Calculated properties

compound & symmetry & functional & remark & theoretical minimum direct band gap [eV] & experiment \\
\hline
half-Heusler YPdBi & F-43m & r2SCAN meta-GGA & doubtful: the gap is so narrow that the bands may be crossed or inverted & 0.137 & band gap 0.1 eV (4.6 K, scanning tunnelling spectroscopy) \\